Calculated properties

Compound, Symmetry, Case, Theory, Result, experiment
Cu6Ga6Te5Se7, P1, (10-1) surface, r²SCAN+rVV10, surface energy 0.58 J/m², -
LiNa2CN2, "P4/nmm, tetragonal", -, r²SCAN+rVV10, net moment 0.00 μB per atom, -
Ir4Lu3Si4, "Immm, orthorhombic", -, LDA, density 13.41 g/cm³; energy above competing phases 82 meV/atom; states at Fermi level 0.41 per eV per atom, -
La2OTe2, "Ibam, orthorhombic", -, GGA-PBEsol, density 6.70 g/cm³; energy above competing phases 52 meV/atom, -
Hf3Si4AsTe, "Cmcm, orthorhombic", -, r²SCAN, volume 18.1 Å³ per atom, -
Al2Ca3As4, "Pnnm, orthorhombic", -, r²SCAN+rVV10, bulk modulus 54 GPa, -
Nb3MnO6 (0001), "P6_322, hexagonal", -, r²SCAN, work function 3.47 eV, -
Sn2Sr6O, "P2_1/c, monoclinic", -, "the study of doping limits (r²SCAN, against HSE06's band edges)", p-type doping limit above the valence-band top -0.24 eV, -
In4K, "I4/mmm, tetragonal", -, r²SCAN, density 5.52 g/cm³; energy above competing phases -39 meV/atom; cohesive energy 2.34 eV/atom; states at Fermi level 0.25 per eV per atom, -
Sr2TeF2, "P-3m1, trigonal", -, r²SCAN+rVV10, density 4.69 g/cm³; energy above competing phases 113 meV/atom; cohesive energy 4.89 eV/atom, -
AlGa2P3, "P3m1, trigonal", -, r²SCAN, energy of formation -0.60 eV per atom, -
magnesium oxide (MgO), "P6_3/mmc, hexagonal", -, r²SCAN, calculated least direct gap 5.37 eV, "MgO (rocksalt, Fm-3m): band gap 7.77 eV (300 K)"
LiTi5Sb3, P63/mcm, -, r²SCAN, net moment 0.07 μB per atom, -
PbTi16Ge7O48, P222, -, HSE, volume 19.9 Å³ per atom, -
potassium tetrachlorostannate(II) (K2SnCl4), "Cc, monoclinic", -, HSE, calculated band gap 4.79 eV, -
Ir10Co8Mn2B, "P-6m2, hexagonal", -, r²SCAN, largest atomic moment 3.65 μB; magnetisation 0.00 T; size of the spin polarisation at Fermi level 0.00 %; lead of parallel spins over the best other order -36 meV per magnetic atom, -
Ba2PdSi, R3m, -, r²SCAN+rVV10, density 4.56 g/cm³; energy above competing phases 40 meV/atom; cohesive energy 4.01 eV/atom; states at Fermi level 0.42 per eV per atom, -
TcHg10PbTe4S8, "P1, triclinic", -, r²SCAN+rVV10, energy of formation -0.13 eV per atom, -
Ta2LiN3, "C2/m, monoclinic", H at an interstitial site (H_i), r²SCAN, binding energy of one added H atom -0.58 eV; volume that one added H atom takes up 5.8 Å³; change of the cell's net moment with one H atom added 0.00 μB, -
Ti8C3N4, P4332, -, r²SCAN, calculated band gap 0.00 eV, -
Sn15ThBa16O48, "Fm-3m, cubic", -, B3LYP, density 6.99 g/cm³; energy above competing phases 8 meV/atom, -
InPt4Hf4Sb3, "P-43m, cubic", -, r²SCAN, shear modulus 45 GPa; Young's modulus 122 GPa, -
Tl2Ge3S4, P-3m1, -, r²SCAN+rVV10, net moment 0.00 μB per atom, -
AuCu3-type In3Y, -, -, r²SCAN, volume 24.6 Å³ per atom, volume 24.33 Å³/atom (diffraction)
Na5IO6 (010), "C2/m, monoclinic", -, r²SCAN, surface energy 0.60 J/m², -
ZnCu2Ti, "Fm-3m, cubic", -, r²SCAN, net moment 0.00 μB per atom, -
Ti15S28 (0001), "R32, rhombohedral", -, r²SCAN+rVV10, surface energy 0.15 J/m², -
Fe6Ge2P, "P-62m, hexagonal", -, r²SCAN, density 7.88 g/cm³; energy above competing phases 48 meV/atom; cohesive energy 4.46 eV/atom; states at Fermi level 0.50 per eV per atom, -
Mn5GeB2, "I4/mcm, tetragonal", -, r²SCAN, largest atomic moment 2.68 μB; magnetisation 1.44 T; size of the spin polarisation at Fermi level 26 %; lead of parallel spins over the best other order 39 meV per magnetic atom, -
TiVGaC, P63mc, "neutral C vacancy, C-rich", r²SCAN, defect formation energy 3.23 eV, -
8H-silicon carbide, -, -, HSE, calculated least direct gap 3.85 eV, "SiC (cubic, F-43m): smallest direct gap 6.0 eV (300 K)"
Ru4Cr4La7SrO24, "Pm, monoclinic", neutral O vacancy defect (VO), r²SCAN, change of the net moment by a vacancy 0.00 μB, -